Computed values

According to AM05, orthorhombic Cs<sub>2</sub>H<sub>2</sub>FCl<sub>3</sub> in Fmm2 (uniaxially strained by -1.2% along [100]) has a volume of 28.9 Å³/atom.
According to DFT (PBEsol), tetragonal IrO<sub>2</sub> in P4<sub>2</sub>/mnm has a volume of 10.5 Å³/atom. In experiments on it, the volume is 10.68 Å³/atom (diffraction).
At the rVV10 level, trigonal AlSCl in P3m1 shows a volume of 23.5 Å³/atom.
At the HISS level, triclinic ordered ReAs<sub>1.5</sub>P<sub>2.5</sub> in P1 shows a volume of 16.8 Å³/atom.
At the rVV10 level, monoclinic HgTi<sub>2</sub>Cl<sub>4</sub> in C2/m (pressure: 2 GPa) shows a volume of 22.8 Å³/atom.
According to PBEsol+D3(BJ), monoclinic Li<sub>2</sub>TeIBr<sub>5</sub> in Cm (uniaxially strained by -2% along [100]) has a volume of 26.1 Å³/atom.
At the BEEF-vdW level, orthorhombic Sn<sub>3</sub>Pt<sub>3</sub>Zr<sub>2</sub>Hf in Amm2 shows a volume of 20.3 Å³/atom.
At the BLYP+D3(BJ)+SOC level, rhombohedral SbAsN<sub>6</sub> in R3 shows a volume of 12.0 Å³/atom.
According to WC, monoclinic BiNaS<sub>2</sub> in Pm has a volume of 23.6 Å³/atom.
According to r2SCAN meta-GGA, tetragonal ordered Hf<sub>0.5</sub>Zr<sub>1.5</sub>Ag in P4mm has a volume of 21.1 Å³/atom.
At the SCAN+rVV10 level, monoclinic GaAgRbF<sub>6</sub> in C2 shows a volume of 17.2 Å³/atom.
At the MACE-MPA-0 (machine-learned potential) level, zinc-blende CdTe in F-43m shows a volume of 36.8 Å³/atom. Experimentally, it has a volume of 34.01 Å³/atom (diffraction).
According to DFT-LDA, CdSnO3 in R3c has a volume of 12.3 Å³/atom.
According to r²SCAN+rVV10, hexagonal AlAuTi in P-6m2 has a volume of 16.4 Å³/atom.
According to PET-OMAD-S+D3(BJ) (machine-learned potential), trigonal MoW<sub>3</sub>S<sub>4</sub>Te<sub>4</sub> in P3m1 ((0001) in-plane biaxial strain of -2%) has a volume of 19.0 Å³/atom.
At the r2SCAN meta-GGA level, monoclinic PbSbO<sub>2</sub>I in P2<sub>1</sub>/m shows a volume of 24.7 Å³/atom.
At the HSE03 level, orthorhombic Al<sub>2</sub>NiRh in Cmmm (remark: doubtful: it relaxed to a cell whose proportions differ from the given one's by over 8%) shows a volume of 12.6 Å³/atom.
According to TM, tetragonal AlCuAg<sub>2</sub> in P4mm has a volume of 14.8 Å³/atom.
According to SevenNet-l3i5 (machine-learned potential), orthorhombic Ni<sub>2</sub>ZrSc in Amm2 has a volume of 16.8 Å³/atom.
At the rev-vdW-DF2 level, In2TeSe in R3m shows a volume of 33.0 Å³/atom.
At the r²SCAN+D3(BJ)-ATM level, Rb2Ag2TiSe4 in C222 shows a volume of 28.5 Å³/atom.
According to PET-OMAD-S (machine-learned potential), monoclinic Mo<sub>2</sub>SrBaO<sub>8</sub> in Pm has a volume of 16.2 Å³/atom.
According to PBE0, orthorhombic GaIn<sub>4</sub>AsSb<sub>4</sub> in Imm2 (pressure: 6 GPa) has a volume of 29.3 Å³/atom.
At the r²SCAN+rVV10 level, tetragonal AuMnSc<sub>2</sub>C in P4/mmm (pressure: 4 GPa) (remark: not the ground state) shows a volume of 15.5 Å³/atom.
According to HSE06 hybrid DFT, tetragonal CdAg<sub>2</sub>GeTe<sub>4</sub> in I-4 has a volume of 32.5 Å³/atom.
According to DFT-LDA, trigonal RuNb<sub>2</sub> in P-3m1 (pressure: 2 GPa) has a volume of 15.8 Å³/atom.
At the MACE-MPA-0 (machine-learned potential) level, monoclinic Al<sub>2</sub>Ag<sub>2</sub>S<sub>3</sub>Te in C2 shows a volume of 24.0 Å³/atom.
According to r²SCAN+SOC, orthorhombic ordered Mo<sub>0.25</sub>W<sub>0.75</sub> in Immm ((010) in-plane biaxial strain of -1%) has a volume of 15.7 Å³/atom.
At the DFT-LDA level, CdZnSi2Sb4 in I-4 shows a volume of 27.7 Å³/atom.
According to r2SCAN meta-GGA, tetragonal YB<sub>2</sub>C<sub>2</sub> in P4/mbm has a volume of 10.2 Å³/atom.
According to HSE06 hybrid DFT, rhombohedral HgPbNa<sub>2</sub>Cl<sub>6</sub> in R3 has a volume of 27.4 Å³/atom.
At the DFT (PBEsol) level, tetragonal BeK<sub>2</sub>GeTe<sub>4</sub> in I-4 ((001) in-plane biaxial strain of +1%) shows a volume of 32.8 Å³/atom.